With DFT-PBEsol, we obtain for Mn2IrRh2PtGa2 (P-4m2) a volume of 13.7 Å³/atom.
Calculations on hexagonal AlAu$_{2}$Zr (P6$_{3}$/mmc, no. 194) with DFT-r2SCAN yield a volume of 18.5 Å³/atom.
With DFT-r2SCAN, we obtain for tetragonal Mo$_{4}$VGeSi$_{2}$ (I4/mcm, no. 140) a volume of 14.2 Å³/atom.
With DFT-PBEsol, we obtain for orthorhombic NiPt$_{4}$Fe$_{5}$ (Pmmm, no. 47) a volume of 12.9 Å³/atom.
With DFT-r2SCAN, we obtain for orthorhombic Ag$_{2}$SbTe$_{2}$Se (Cmc2$_{1}$, no. 36) a volume of 30.8 Å³/atom.
With DFT-HSE06, we obtain for NaCuTiF6 (P312) a volume of 12.7 Å³/atom.
Calculations on orthorhombic TlCs$_{2}$Sb (Imm2, no. 44) with DFT-PBEsol yield a volume of 43.2 Å³/atom.
With DFT-r2SCAN, we obtain for rhombohedral AuCs$_{5}$P$_{2}$ (R$\bar{3}$m, no. 166) a volume of 38.3 Å³/atom.
Calculations on monoclinic Zn$_{4}$HgSeS$_{3}$Te (Pm, no. 6) with Stillinger-Weber (force field) yield a volume of 23.1 Å³/atom.
With DFT-r2SCAN, we obtain for H3InNF3 (Aem2) a volume of 10.8 Å³/atom.
Calculations on monoclinic ordered MoSe$_{1.8}$Te$_{0.2}$ (Cm, no. 8) with r2SCAN+D3(BJ) yield a volume of 21.0 Å³/atom.
With DFT-HSE06, we obtain for monoclinic Pb$_{2}$SrC$_{3}$O$_{9}$ (C2, no. 5) a volume of 14.8 Å³/atom.
Calculations on orthorhombic CoCr$_{3}$B$_{2}$ (Fmm2, no. 42) with MACE-MPA-0 (machine-learned potential) yield a volume of 9.1 Å³/atom.
Calculations on triclinic SrAs$_{2}$Se$_{3}$S (P1, no. 1) with DFT-HSE06 yield a volume of 29.2 Å³/atom.
With PET-OMat-S (machine-learned potential), we obtain for monoclinic Si$_{4}$C$_{3}$Ge (Pm, no. 6) a volume of 12.6 Å³/atom.
With HSEsol+SOC, we obtain for tetragonal SnPd$_{2}$Sc$_{2}$ (P4/mbm, no. 127) a volume of 18.4 Å³/atom.
Calculations on CoPt2Ni4 (R3m) with DFT-r2SCAN yield a volume of 12.4 Å³/atom.
With PET-OMAD-S (machine-learned potential), we obtain for KRbCd2Ir2Cl12 (C2) a volume of 28.4 Å³/atom.
Calculations on Pt7Zn2 (P-31m) with SOGGA11 yield a volume of 14.9 Å³/atom.
With DFT-PBEsol, we obtain for orthorhombic Au$_{2}$Pd$_{2}$Ca$_{7}$ (Imm2, no. 44) a volume of 26.8 Å³/atom.
Calculations on monoclinic SnZnAgCuS$_{4}$ (P2$_{1}$, no. 4) with PET-OMat-S (machine-learned potential) yield a volume of 22.0 Å³/atom.
With DFT-PBEsol, we obtain for alpha-CuAlBr4 (P-42c) a volume of 28.5 Å³/atom. Experimentally, it has a volume of 29.04 Å³/atom (293 K, diffraction).
With DFT-PBEsol, we obtain for rhombohedral Zn$_{2}$AgBa (R3m, no. 160) a volume of 24.7 Å³/atom.
Calculations on NaInO2 (R-3m) with DFT-r2SCAN yield a volume of 12.4 Å³/atom.